DFT results

Calculations on Fe₅W₃ [P4/mmm, No. 123] with LDA (VWN) yield a density of states within about 0.2 eV of the Fermi level of 0.873 states/eV per atom, a spin polarisation near the Fermi level of 4.11 % and a largest spin moment on one atom of 1.993 μB.

Calculations on MoV₃W [Cmcm, No. 63] with r²SCAN yield a density of 10.15 g/cm³, a mean distance to the nearest neighbour of 2.628 Å, a lattice constant a of 4.335 Å, a lattice constant b of 15.13 Å, a lattice constant c of 4.314 Å and a mean distance from W to its 8 nearest neighbours of 2.640 Å.

Measurements on K3Sb (P63/mmc) find a volume of 42.02 Å³/atom (diffraction). With BEEF-vdW, we obtain for hexagonal K₃Sb a volume of 45.6 Å³/atom.

Calculations on Nb₄Si₄TaTi₃ [C2/m, No. 12] with OFR2 yield a density of states within about 0.4 eV of the Fermi level of 0.601 states/eV per atom.

Calculations on ScPt2Si2 [I4/mmm] with HISS yield a volume of 15.8 Å³/atom.

Calculations on CuGaGe [F-43m] with PBEsol yield a volume of 16.2 Å³/atom.

With HSE06, we obtain for MgPbSn2Te4 [P2/m] (remark: doubtful: it includes the strain energy of another functional's geometry) an energy of formation of -0.47 eV/atom.

With HSE06, we obtain for NbTiMo4 [Cmmm] a volume of 15.8 Å³/atom.

Calculations on Al₃AuNi₄ [P4/mmm, No. 123] with PET-OMat-S (machine-learned potential) yield a shear modulus (Hill average) of 50.83 GPa, a Young's modulus (Hill average) of 137.7 GPa, an elastic constant C11 of 181.0 GPa, an elastic constant C12 of 143.4 GPa, an elastic constant C13 of 149.4 GPa and an elastic constant C33 of 179.5 GPa.

With PBEsol, we obtain for AlIn3NP3 [Cm] a lowest optical phonon at the zone centre (negative if imaginary) of 52.09 cm⁻¹.

With MACE-MPA-0 (machine-learned potential), we obtain for ZrIr2 [Cmmm] (remark: without LO-TO splitting) a top optical phonon of 220 cm-1.

Calculations on AuK₅O₂S [P4/mmm, No. 123] with SevenNet-l3i5 (machine-learned potential) yield a lowest optical phonon at the zone centre (negative if imaginary) of 26.73 cm⁻¹.

Calculations on Au₂Pt [Immm, No. 71] with HISS (remark: without LO-TO splitting) yield a top optical phonon of 139 cm-1.

With r²SCAN+SOC, we obtain for AlInScSn [P1̄, No. 2] a density of states within about 0.4 eV of the Fermi level of 0.418 states/eV per atom.

Calculations on Al₃GaIn₃P₇ [R3m, No. 160] with PBEsol (remark: without LO-TO splitting) yield a top optical phonon of 459 cm-1.

With r²SCAN, we obtain for Ge₃Pt₂Ti [Pm, No. 6] (remark: doubtful: two programs disagree under PBEsol) a lattice constant a of 4.930 Å and a lattice constant c of 5.964 Å.

With PBEsol, we obtain for Ir₅Mn [Cmmm, No. 65] a bulk modulus of 341 GPa.

When Ti0.5Hf0.5O2 (Pbcn) is measured, the density is 7.21 g/cm³. With HSE06, we obtain for ordered Ti₀.₅Hf₀.₅O₂ [I4₁/a, No. 88] a density of 7.595 g/cm³, a mean distance to the nearest neighbour of 1.886 Å, a lattice constant a of 4.937 Å and a mean distance from the Hf site to its 4 nearest neighbours of 2.134 Å.

With BLYP, we obtain for YGa3O6 [R3] (remark: doubtful: it includes the strain energy of another functional's geometry) an energy of mixing from Ga2O3 and Y2O3 in the R-3c structure of 49.15 meV/atom.

Calculations on CuNbTaW [P4mm, No. 99] with r²SCAN yield an energy of formation of 0.05 eV/atom.

With PET-OMAD-S (machine-learned potential), we obtain for GeLa₃Te₂ [P3̄m1, No. 164] a lowest optical phonon at the zone centre (negative if imaginary) of 76.09 cm⁻¹.

Calculations on ordered Mg₀.₅Cd₀.₂₅Zn₀.₂₅O [R3̄m, No. 166] (ε_[0001] = +3%, uniaxial) with MACE-MPA-0 (machine-learned potential) yield a volume of 10.9 Å³/atom.

Calculations on Cu₂In₂S₅Zn [Cm, No. 8] with r²SCAN yield a mean distance from S to its 4 nearest neighbours of 2.389 Å.

Calculations on Al₂CrZn [I4̄m2, No. 119] with PET-OMat-S (machine-learned potential) yield a volume of 13.8 Å³/atom.